{"formula": "scandium orthoniobate (ScNbO4)", "sg": "C2/c", "xc": "DFT-r2SCAN", "density [g/cm³]": 5.094, "mean distance to the closest neighbouring atom [Å]": 1.928, "a-axis lattice constant [Å]": 6.863, "b-axis lattice constant [Å]": 10.56, "unit cell dimension c [Å]": 4.954, "interaxial angle β in the conventional cell [deg]": 132.8}
{"formula": "A15 V3Pt", "sg": "Pm-3n", "case": "+1.6% biaxial strain in the (001) plane", "xc": "DFT-r2SCAN", "density [g/cm³]": 10.33, "mean distance to the closest neighbouring atom [Å]": 2.463, "shortest V–neighbor distance in the first coordination shell [Å]": 2.368, "maximum first-shell V–neighbour separation r_max [Å]": 2.968, "strain along the (001) plane normal [%]": -0.983}
{"formula": "Cd8S5Te3", "sg": "P3m1", "xc": "DFT-r2SCAN", "density [g/cm³]": 5.192, "mean distance to the closest neighbouring atom [Å]": 2.623, "a-axis lattice constant [Å]": 4.342, "unit cell dimension c [Å]": 28.26, "average Cd-site bond length (4 nearest neighbors) [Å]": 2.662}
{"formula": "ordered Mg0.5Cd0.5S", "sg": "I-42d", "xc": "DFT-HSE06", "density [g/cm³]": 3.471, "mean distance to the closest neighbouring atom [Å]": 2.475, "a-axis lattice constant [Å]": 5.767, "unit cell dimension c [Å]": 11.55, "mean bond length at the Cd site for 4-fold coordination [Å]": 2.548}
{"formula": "ZrTaSe2Te2", "sg": "P3m1", "xc": "r²SCAN+rVV10", "density [g/cm³]": 7.213, "mean distance to the closest neighbouring atom [Å]": 2.711, "a-axis lattice constant [Å]": 3.732, "unit cell dimension c [Å]": 13.08, "average Ta-site bond length (6 nearest neighbors) [Å]": 2.718}
{"formula": "Ti3Pd", "sg": "I4/mmm", "xc": "DFT-r2SCAN", "density [g/cm³]": 6.410, "mean distance to the closest neighbouring atom [Å]": 2.695, "a-axis lattice constant [Å]": 3.811, "unit cell dimension c [Å]": 8.919, "average Pd-site bond length (12 nearest neighbors) [Å]": 2.854}
{"formula": "LaGe", "sg": "Pnma", "xc": "DFT-PBEsol", "density [g/cm³]": 6.784, "mean distance to the closest neighbouring atom [Å]": 2.895, "a-axis lattice constant [Å]": 8.408, "b-axis lattice constant [Å]": 4.082, "unit cell dimension c [Å]": 6.034, "average Ge-site bond length (2 nearest neighbors) [Å]": 2.657, "expt.": "a = 8.467, b = 4.13, c = 6.11 Å (polycrystal, powder X-ray diffraction, on the paper's own axes)"}
{"formula": "CuAg2C3N3Se2S", "sg": "Cm", "xc": "DFT-r2SCAN", "density [g/cm³]": 3.406, "mean distance to the closest neighbouring atom [Å]": 1.548, "a-axis lattice constant [Å]": 7.322, "b-axis lattice constant [Å]": 12.76, "unit cell dimension c [Å]": 6.117, "interaxial angle β in the conventional cell [deg]": 110.9}
{"formula": "CsMgZn3Bi3", "sg": "Pmm2", "xc": "DFT-r2SCAN", "density [g/cm³]": 6.620, "mean distance to the closest neighbouring atom [Å]": 2.958, "a-axis lattice constant [Å]": 4.586, "b-axis lattice constant [Å]": 4.621, "unit cell dimension c [Å]": 11.60, "average distance from the Bi site to the atoms in its nearest-neighbour shell [Å]": 2.867}
{"formula": "PbSe2O6", "sg": "P2_1/c", "xc": "DFT-r2SCAN", "density [g/cm³]": 5.261, "mean distance to the closest neighbouring atom [Å]": 1.758, "a-axis lattice constant [Å]": 4.866, "b-axis lattice constant [Å]": 8.868, "unit cell dimension c [Å]": 7.181, "interaxial angle β in the conventional cell [deg]": 110.0, "expt.": "a = 4.811, b = 8.768, c = 7.079 Å (single crystal, single-crystal X-ray diffraction, on the paper's own axes); PbSe2O6 (monoclinic): density = 5.461 g/cm³ (X-ray diffraction)"}
{"formula": "TaW2Ti", "sg": "Imm2", "xc": "DFT-r2SCAN", "density [g/cm³]": 15.03, "mean distance to the closest neighbouring atom [Å]": 2.719, "a-axis lattice constant [Å]": 3.190, "b-axis lattice constant [Å]": 4.530, "unit cell dimension c [Å]": 9.120, "average Ti-site bond length (8 nearest neighbors) [Å]": 2.807}
{"formula": "WCu2", "sg": "I4/mmm", "xc": "DFT-r2SCAN", "density [g/cm³]": 13.27, "mean distance to the closest neighbouring atom [Å]": 2.563, "a-axis lattice constant [Å]": 2.669, "unit cell dimension c [Å]": 10.93, "average W-site bond length (12 nearest neighbors) [Å]": 2.677}